Mo2Sb3 (C2/m)
functional: SOGGA
ΔH_f: -0.06 eV/atom

orthorhombic Mg₂Y₂Cu(110) slab (Ibam, orthorhombic), 11.5 Å film
functional: WC
density of states within about 0.2 eV of the Fermi energy: 1.124 states/eV per atom

trigonal Hf₂N (P3̄m1, trigonal)
functional: PET-OMAD-S (machine-learned potential)
VRH shear modulus G: 90.22 GPa
Young's modulus E in the Hill approximation: 229.8 GPa
C11: 316.0 GPa
C12: 86.64 GPa
C13: 99.88 GPa
C33: 315.8 GPa

rhombohedral Ge₂O₃ (R3̄, rhombohedral), atomically thin sheet, 1 layer
functional: MACE-MPA-0 (machine-learned potential)
remark: doubtful: it includes the strain energy of another functional's geometry
ΔH_f: -1.58 eV/atom

LaVO4 (P21/c), Ir substituting for V, 1 in 4
functional: DD-r2SCANH
theoretical largest gap near E_F: 3.635 eV
theoretical highest occupied to lowest unoccupied eigenvalue gap: 3.635 eV
observed: undoped LaVO4 (monoclinic monazite, P21/c): band gap 3.5 eV (powder)

monoclinic NaVF₄(001) slab (P2₁/c, monoclinic), 3.7 Å film
functional: DFT (r2SCAN)
magnetization M: 0.33 Bohr magnetons per atom

orthorhombic YAu(100) slab (Cmcm, orthorhombic), 9.2 Å film
functional: DFT-PBEsol
WF: 3.29 eV

tetragonal CaMg₄Sn₃ (P4/mmm, tetragonal)
functional: DFT (LDA)
ΔH_f: -0.29 eV/atom

monoclinic Ta₂Pd₄Au₃(100) slab (C2/m, monoclinic), 8.4 Å film
functional: MS1
remark: doubtful: it includes the strain energy of another functional's geometry
surface formation energy: 2.36 J m-2

Cd2Hg2S2SeTe (Amm2)
functional: PET-OMat-S (machine-learned potential)
ΔH_f: -0.35 eV/atom

monoclinic Y₆AsBi₂Sb₃ (C2, monoclinic)
functional: SevenNet-l3i5 (machine-learned potential)
speed of sound (shear waves, polycrystal): 2.038 km/s
elastic Debye temperature θ_D: 218.7 K

monoclinic Hf₁₀VSnSb₄ (C2, monoclinic), Bi on the Sb site, 1 in 8
functional: DFT-PBEsol
density of states within about 0.4 eV of the Fermi energy: 0.805 states/eV per atom

MnSbO4 (P2/c)
functional: SevenNet-0 (machine-learned potential)
maximum zone-centre vibrational frequency of the computational cell: 623.4 1/cm

tetragonal Co₂PtNi (I4/mmm, tetragonal), neutral antisite Pt on the Co sublattice, 36-atom cell, from the pure elements
functional: DFT (r2SCAN)
E_f: 0.09 eV

tetragonal Ta₄AlS₈ (I4̄m2, tetragonal)
functional: DFT-PBEsol
density of states within about 0.4 eV of the Fermi energy: 0.429 states/eV per atom

rhombohedral CaZn₂TeO₆ (R3, rhombohedral), F on the O site (site 1 of 2), 1 in 24
functional: SevenNet-l3i5 (machine-learned potential)
ΔE_sub: -0.88 eV

Ca2GaAl2 (C2/m), (010) surface, 4.5 Å film
functional: DFT (r2SCAN)
WF: 3.16 eV

tetragonal Ca₂Pd₄PAs₃ (P4̄m2, tetragonal)
functional: optB88-vdW
density of states within about 0.4 eV of the Fermi energy: 0.463 states/eV per atom

monoclinic Li₄Bi₄Se₃S (Cm, monoclinic)
functional: SOGGA
ΔH_f: -0.62 eV/atom

ZrMo₂Se₄Te₂, neutral Mo vacancy (next to 5 Se and 1 Te) in a sheet, 27-atom cell
functional: DFT (r2SCAN)
remark: doubtful
WF: 5.03 eV

trigonal ZrNbCN (P3m1, trigonal)
functional: DFT (r2SCAN)
a: 3.140 Å
lattice parameter c: 5.464 Å

Ni2Cu7 (P-31m), (10-10) surface, 11.2 Å film
functional: r2SCAN+rVV10
WF: 4.56 eV

ilmenite NiTiO3 (R-3), Mo substituting for Ti, 12.5% Mo
functional: DFT (r2SCAN)
remark: not the ground state; doubtful
net μ_spin per cell: 14 μB
highest spin moment of any atom: 1.656 μB

tetragonal Ni₂AgSi(110) slab (P4/mmm, tetragonal), 9.7 Å film
functional: DFT-PBEsol
surface formation energy: 1.53 J m-2